| Compound | Space group | Case | Functional | Result | experiment |
|---|---|---|---|---|---|
| orthorhombic In2Ga2AlAs5 | Imm2 | (001) in-plane biaxial strain of +1.2% | PBEsol | unit-cell edge length a 4.172 Å; b-axis lattice constant 4.176 Å; lattice constant c 28.85 Å; mass density 5.091 g cm⁻³; mean nearest-neighbour distance 2.510 Å; shortest As–neighbor distance in the first coordination shell 2.479 Å | - |
| rhombohedral Li2TaNbO6 | R-3 | (0001) in-plane biaxial strain of +2% | PBEsol | unit-cell edge length a 5.265 Å; lattice constant c 13.53 Å; mass density 5.886 g cm⁻³; mean nearest-neighbour distance 1.999 Å; shortest Ta–neighbor distance in the first coordination shell 1.988 Å; d_max from Ta to its first coordination shell 1.988 Å | - |
| trigonal Co2AlPb2 | P-3m1 | (0001) in-plane biaxial strain of -1% | LDA | unit-cell edge length a 3.952 Å; lattice constant c 6.659 Å; mass density 10.31 g cm⁻³; mean nearest-neighbour distance 2.499 Å; shortest Al–neighbor distance in the first coordination shell 2.374 Å; d_max from Al to its first coordination shell 2.374 Å | - |
| hexagonal MgS | P6_3mc | (11-20) in-plane biaxial strain of -0.75% | PBEsol | unit-cell edge length a 3.996 Å; lattice constant c 12.87 Å; mass density 2.088 g cm⁻³; mean nearest-neighbour distance 2.439 Å; shortest S–neighbor distance in the first coordination shell 2.437 Å; d_max from S to its first coordination shell 2.447 Å | unstrained MgS (cubic, Fm-3m): density = 2.68 g/cm³ (298 K) |
| orthorhombic NbSn2 | Fddd | uniaxial strain ∥ [001]: +2.4% | PBEsol | unit-cell edge length a 5.594 Å; b-axis lattice constant 9.759 Å; lattice constant c 19.52 Å; mass density 8.239 g cm⁻³; mean nearest-neighbour distance 2.875 Å; shortest Nb–neighbor distance in the first coordination shell 2.813 Å | NbSn2 (Fddd): a = 5.626, b = 9.874, c = 19.116 Å (diffraction, on the paper's own axes); unstrained NbSn2 (Fddd): density = 8.08 g/cm³ |
| Ni3B2MnO8 | Pmc21 | - | PBE+U | unit-cell edge length a 3.074 Å; b-axis lattice constant 9.432 Å; lattice constant c 9.255 Å | - |
| trigonal Ta3WC2 | P3m1 | - | r2SCAN | unit-cell edge length a 3.101 Å; lattice constant c 9.710 Å; mass density 15.42 g cm⁻³; mean nearest-neighbour distance 2.169 Å | - |
| ZnTe | - | (111) in-plane biaxial strain of +1% | PBE | unit-cell edge length a 6.210 Å; mass density 5.353 g cm⁻³; mean nearest-neighbour distance 2.678 Å; shortest Zn–neighbor distance in the first coordination shell 2.678 Å; d_max from Zn to its first coordination shell 2.693 Å; strain perpendicular to the (111) plane -0.571 % | unstrained ZnTe (F-43m): a = 6.104 Å (300 K); unstrained ZnTe (cubic, F-43m): density = 5.72 g/cm³ (298 K) |
| Mo4SSeTe6 | Pm | -1% uniaxial strain along [010] | r2SCAN+D3(BJ) | unit-cell edge length a 6.001 Å; b-axis lattice constant 3.422 Å; lattice constant c 13.77 Å; mass density 7.404 g cm⁻³; mean nearest-neighbour distance 2.624 Å; shortest Mo–neighbor distance in the first coordination shell 2.434 Å | - |
| tetragonal SnBi2Te4 | I-4m2 | under an applied pressure of 3 GPa | PBE | unit-cell edge length a 6.190 Å; lattice constant c 12.22 Å; mass density 7.426 g cm⁻³; mean nearest-neighbour distance 3.068 Å; shortest Bi–neighbor distance in the first coordination shell 3.072 Å; d_max from Bi to its first coordination shell 3.152 Å | SnBi2Te4 (trigonal, R-3m) at ambient pressure: density = 7.49 g/cm³ (calculated from lattice parameters) |
| Sn2Mo2SSe7 | P3m1 | -0.8% biaxial strain in the (11-20) plane | rev-vdW-DF2 | unit-cell edge length a 3.454 Å; lattice constant c 25.80 Å; mass density 6.280 g cm⁻³; mean nearest-neighbour distance 2.636 Å; shortest Mo–neighbor distance in the first coordination shell 2.468 Å; d_max from Mo to its first coordination shell 2.591 Å | - |
| rhombohedral Fe4SbP10 | R3m | - | PBE | unit-cell edge length a 6.947 Å; lattice constant c 18.06 Å | - |
| monoclinic Pb3ZrTi2O9 | Pm | (010) in-plane biaxial strain of +2% | PBEsol | unit-cell edge length a 5.904 Å; b-axis lattice constant 3.908 Å; lattice constant c 9.115 Å; mass density 7.805 g cm⁻³; mean nearest-neighbour distance 2.019 Å; shortest Ti–neighbor distance in the first coordination shell 1.741 Å | - |
| monoclinic HfZr2TaSe8 | P2/m | uniaxial strain ∥ [001]: -3.6% | PBE+D3(BJ) | unit-cell edge length a 6.349 Å; b-axis lattice constant 3.658 Å; lattice constant c 11.68 Å; mass density 7.186 g cm⁻³; mean nearest-neighbour distance 2.643 Å; shortest Se–neighbor distance in the first coordination shell 2.607 Å | - |
| monoclinic HfTi2TaSi8 | Pm | under an applied pressure of 8 GPa | r2SCAN | unit-cell edge length a 7.044 Å; b-axis lattice constant 3.552 Å; lattice constant c 6.991 Å; mass density 6.668 g cm⁻³; mean nearest-neighbour distance 2.478 Å; shortest Ta–neighbor distance in the first coordination shell 2.586 Å | - |
| cubic perovskite BaMoO3 | Pm-3m | - | PBE | unit-cell edge length a 4.060 Å; mass density 6.979 g cm⁻³; mean nearest-neighbour distance 2.198 Å; shortest Mo–neighbor distance in the first coordination shell 2.030 Å; d_max from Mo to its first coordination shell 2.030 Å | a = 4.04 Å (perovskite type), density = 7.079 g/cm³ (perovskite type, X-ray cell volume) |
| monoclinic Sn3Ge4Si3 | Cm | (001) in-plane biaxial strain of -2% | r2SCAN | unit-cell edge length a 13.48 Å; b-axis lattice constant 4.047 Å; lattice constant c 10.15 Å; mass density 4.975 g cm⁻³; mean nearest-neighbour distance 2.456 Å; shortest Sn–neighbor distance in the first coordination shell 2.543 Å | - |
| YSc2In2N5 | R3m | +1.5% uniaxial strain along [1-100] | PBE | unit-cell edge length a 3.351 Å; lattice constant c 40.07 Å; mass density 6.174 g cm⁻³; mean nearest-neighbour distance 2.317 Å; shortest Y–neighbor distance in the first coordination shell 2.373 Å; d_max from Y to its first coordination shell 2.405 Å | - |
| monoclinic V2TaNbO8 | C2/m | - | LDA | unit-cell edge length a 9.287 Å; b-axis lattice constant 5.876 Å; lattice constant c 4.643 Å; mass density 6.603 g cm⁻³; mean nearest-neighbour distance 1.955 Å; β (conventional cell) 90.76 ° | - |
| trigonal Nb2WCN2 | P3m1 | uniaxial strain ∥ [0001]: -1.6% | PBE | unit-cell edge length a 2.957 Å; lattice constant c 8.502 Å; mass density 10.56 g cm⁻³; mean nearest-neighbour distance 2.198 Å; shortest Nb–neighbor distance in the first coordination shell 2.205 Å; d_max from Nb to its first coordination shell 2.263 Å | - |
| tetragonal YBaCuRuO5 | P4mm | - | PBEsol | unit-cell edge length a 3.901 Å; lattice constant c 7.452 Å; mass density 6.896 g cm⁻³; mean nearest-neighbour distance 2.092 Å; shortest Y–neighbor distance in the first coordination shell 2.339 Å; d_max from Y to its first coordination shell 2.473 Å | - |
| tetragonal Pb2ZrTaO6 | P4/mmm | - | r2SCAN | unit-cell edge length a 5.821 Å; lattice constant c 4.108 Å; mass density 9.336 g cm⁻³; mean nearest-neighbour distance 2.197 Å; shortest O–neighbor distance in the first coordination shell 1.998 Å; d_max from O to its first coordination shell 2.118 Å | - |
| orthorhombic TiTaO4 | Cmmm | - | PBEsol | unit-cell edge length a 6.619 Å; b-axis lattice constant 6.748 Å; lattice constant c 2.984 Å; mass density 7.298 g cm⁻³; mean nearest-neighbour distance 1.997 Å | - |
| Ga4C | P-43m | at 4 GPa | r2SCAN | unit-cell edge length a 4.226 Å; mass density 6.402 g cm⁻³; mean nearest-neighbour distance 2.022 Å; shortest Ga–neighbor distance in the first coordination shell 2.022 Å; d_max from Ga to its first coordination shell 2.022 Å; ΔV/V0 -4.846 % | - |
| ZnNi2O4 spinel | - | (111) in-plane biaxial strain of -1% | PBEsol | unit-cell edge length a 8.132 Å; mass density 6.097 g cm⁻³; mean nearest-neighbour distance 1.925 Å; shortest Zn–neighbor distance in the first coordination shell 1.946 Å; d_max from Zn to its first coordination shell 1.957 Å; strain perpendicular to the (111) plane 1.004 % | - |
| hexagonal ZrTa2Co3B5 | P6_3/mmc | - | PBE | unit-cell edge length a 3.306 Å; lattice constant c 26.60 Å | - |
| tetragonal NaMgBi | P4/nmm | - | r2SCAN | unit-cell edge length a 4.716 Å; lattice constant c 7.796 Å; mass density 4.909 g cm⁻³; mean nearest-neighbour distance 3.058 Å | a = 4.712 Å (single crystal, 298 K, single-crystal X-ray diffraction) |
| rhombohedral Ni2Hg3P10 | R3m | - | PBE | unit-cell edge length a 7.418 Å; lattice constant c 18.03 Å | - |
| trigonal Sc2AlN3 | P-3m1 | uniaxial strain ∥ [0001]: +0.8% | PBEsol | unit-cell edge length a 3.074 Å; lattice constant c 7.545 Å; mass density 4.274 g cm⁻³; mean nearest-neighbour distance 2.159 Å; shortest Al–neighbor distance in the first coordination shell 2.106 Å; d_max from Al to its first coordination shell 2.106 Å | - |
| cubic Zr3VO8 | Pm-3m | under an applied pressure of 4 GPa | PBEsol | unit-cell edge length a 4.960 Å; mass density 6.158 g cm⁻³; mean nearest-neighbour distance 2.115 Å; shortest V–neighbor distance in the first coordination shell 2.098 Å; d_max from V to its first coordination shell 2.098 Å; ΔV/V0 -1.510 % | - |
| rhombohedral BaHfN2 | R3m | (0001) in-plane biaxial strain of -1.2% | PBEsol | unit-cell edge length a 3.592 Å; lattice constant c 20.44 Å; mass density 7.503 g cm⁻³; mean nearest-neighbour distance 2.124 Å; shortest Ba–neighbor distance in the first coordination shell 2.477 Å; d_max from Ba to its first coordination shell 2.477 Å | - |
| rhombohedral NaCrSe2 | R-3m | - | PBEsol | unit-cell edge length a 3.717 Å; lattice constant c 20.21 Å; mass density 4.798 g cm⁻³; mean nearest-neighbour distance 2.636 Å; shortest Cr–neighbor distance in the first coordination shell 2.530 Å; d_max from Cr to its first coordination shell 2.530 Å | a = 3.708 Å (α-NaFeO2 type, hexagonal axes) |